DFT results

formula	space group	experiment	theory	remark	result
orthorhombic Cs2P4O11	P21212, no. 18	-	HSEsol	-	computed Eg (direct) 6.75 eV; computed electronic band gap Eg with SOC included 6.75 eV; mass density 2.66 g/cm3; signed distance to the hull of all other phases (positive above) 16 meV atom⁻¹
cubic LaP3N6	Pa-3, no. 205	-	HSE06 hybrid DFT	-	computed Eg (direct) 4.77 eV
trigonal Cd3Mg5Ag2I18	P321, no. 150	-	HSE06 hybrid DFT	-	computed Eg (direct) 2.88 eV
rhombohedral B3O3F3	R-3c, no. 167	-	HSE06 hybrid DFT	-	computed Eg (direct) 9.13 eV
monoclinic SnBaO2	Cc, no. 9	-	r2SCAN meta-GGA	-	computed Eg (direct) 1.92 eV
orthorhombic pentacalcium trialuminate	Cmc21, no. 36	-	HSE06 hybrid DFT	-	computed Eg (direct) 6.00 eV
trigonal MgSi7C7	P3m1, no. 156	-	r2SCAN meta-GGA	-	computed Eg (direct) 3.70 eV
AgHg3Ti3NbO12	R3	-	r²SCANh	-	computed Eg (direct) 3.02 eV; computed electronic band gap Eg with SOC included 2.91 eV; mass density 8.18 g/cm3; signed distance to the hull of all other phases (positive above) 63 meV atom⁻¹
orthorhombic Ga5As5H5I2BrCl2	Pmn21, no. 31	-	HSE06+D3	-	computed Eg (direct) 2.41 eV; computed electronic band gap Eg with SOC included 2.27 eV; mass density 4.15 g/cm3; signed distance to the hull of all other phases (positive above) 44 meV atom⁻¹
monoclinic As2TeO8	Cc, no. 9	-	HSE06 hybrid DFT	-	computed Eg (direct) 3.52 eV
trigonal Be3WMg2C4	P-3m1, no. 164	-	HSE06 hybrid DFT	-	computed Eg (direct) 1.76 eV; computed electronic band gap Eg with SOC included 1.39 eV; mass density 5.13 g/cm3; signed distance to the hull of all other phases (positive above) 208 meV atom⁻¹
TiGeWO6	P1	-	r²SCANh	-	computed Eg (direct) 2.38 eV; computed electronic band gap Eg with SOC included 2.30 eV; mass density 6.25 g/cm3; signed distance to the hull of all other phases (positive above) 57 meV atom⁻¹
HgAl2GeSb4	I-4	-	HSE06 hybrid DFT	-	computed Eg (direct) 0.32 eV
orthorhombic erbium chloride	Pnnm, no. 58	-	HSE06 hybrid DFT	4f levels left out	computed Eg (direct) 6.16 eV
orthorhombic zinc tin nitride	Pmc21, no. 26	-	HSE06 hybrid DFT	-	computed Eg (direct) 1.35 eV; mass density 6.56 g/cm3
tetragonal barium peroxide	I4/mmm, no. 139	-	rev-vdW-DF2	-	computed Eg (direct) 2.30 eV
Sr3SiO	Pnma	optical gap = 0.84 eV (from a Tauc plot for a direct gap, at room temperature, by diffuse reflectance, on a pressed powder), band gap = 0.84 eV (powder, diffuse reflectance)	HSE06 hybrid DFT	-	computed Eg (direct) 0.76 eV; computed electronic band gap Eg with SOC included 0.75 eV
tetragonal HoLiS2	P-421m, no. 113	-	HSE06 hybrid DFT	4f levels left out	computed Eg (direct) 3.19 eV
rhombohedral zinc gallate	R-3, no. 148	-	HSE06 hybrid DFT	-	computed Eg (direct) 4.06 eV; computed electronic band gap Eg with SOC included 4.06 eV
ThZr6Ni7In3PbBi3	R3	-	HSE06 hybrid DFT	-	computed Eg (direct) 0.72 eV
Rb5Cu5O8(O2)2	C2/m	-	r²SCAN+U	-	computed Eg (direct) 1.37 eV; computed electronic band gap Eg with SOC included 1.36 eV
NdP3O9	C2221	-	HSE06 hybrid DFT	4f levels left out	computed Eg (direct) 7.55 eV
cubic AgBa2P	Fm-3m, no. 225	-	HSE06 hybrid DFT	-	computed Eg (direct) 0.90 eV
RbGa5SnP6	P3m1	-	HSE06 hybrid DFT	-	computed Eg (direct) 1.33 eV; mass density 4.16 g/cm3; signed distance to the hull of all other phases (positive above) 26 meV atom⁻¹